DFT results

At the GGA-PBEsol level, a neutral vacant Si site in Ge2SiN4 [#9] (28-atom cell) shows a mean radial displacement of the defect's first coordination shell (positive outward) of 0.125 Å and a maximum host-atom displacement of 0.238 Å. At the PBE+D3(BJ) level, a nanosheet of BiSbTe3 [#11] (1 layer) shows a CBM depth below vacuum of 4.2 eV. At the DFT-LDA level, a (001)-oriented surface of germanium (4.3 Å film, hydrogen-capped) (remark: doubtful: it includes the strain energy of another functional's geometry) shows an excess energy per unit surface area vs. the bulk and free H2 molecules of 0.354 J/m2. According to DFT-LDA, a neutral Sn vacancy (4-fold site) in spinel Sn3N4 [Fd-3m] (28-atom cell) has a calculated gap between the highest occupied and lowest unoccupied levels of 0.000 eV. According to GGA-PBE, Cu3Ni [#221] (remark: doubtful) has an avg. Fermi velocity vF of 4.592 10⁵ m/s. According to HSE, the (010) surface of CrF2 [P21/c] (9.3 Å film) has a net magnetic moment μ of 1.3 μB per atom. According to GGA-PBE, Pt3Au [#221] (remark: doubtful: it includes the strain energy of another functional's geometry) has a ΔE_mix vs. Fm-3m Pt and Fm-3m Au of 69.14 meV per atom. At the HSE level, NiGaS2Br2 [Pmm2] (remark: doubtful) shows a net magnetic moment μ of 0.0 μB per atom. At the GGA-PBE level, a (010)-oriented surface of TaTiO4 [#65] (6.8 Å film) shows a net magnetic moment μ of 0.2 μB per atom. According to HSE, a (11-20)-oriented surface of ordered PbS0.5Se0.5 [#166] (8.5 Å film) has a calculated band gap of 1.8 eV. As measured, bulk PbS0.5Se0.5 (alloy, Fm-3m) has a band gap of 0.33 eV (300 K). At the DFT-LDA level, a (0001) film of In (about 14 Å thick) shows a DOS within ~0.2 eV of EF of 0.593 states/eV per atom. According to GGA-PBEsol, BaZrPI [#160] has a calculated band gap of 0.0 eV. At the GGA-PBE level, GeSiO4 [I41md] (remark: doubtful: it includes the strain energy of another functional's geometry) shows a ΔHf of -2.1 eV per atom. According to r²SCAN, a neutral Sr-on-Ba antisite in BaSrZrGeO6 [F-43m] (40-atom cell) has a mean radial displacement of the defect's first coordination shell (positive outward) of -0.031 Å and a maximum host-atom displacement of 0.031 Å. According to GGA-PBE, In3AlGaN2As3 [#8] has a crystallographic density Dx of 5.545 g/cm³, a mean NN distance of 2.213 Å, a lattice constant a of 20.29 Å, a b-axis lattice constant of 3.886 Å, a c-axis lattice parameter of 5.465 Å and a β angle of the conventional unit cell of 105.3 degrees. According to DFT-LDA, ordered In0.5Ga0.5S [#186] has an atomic volume of 23 Å3/atom.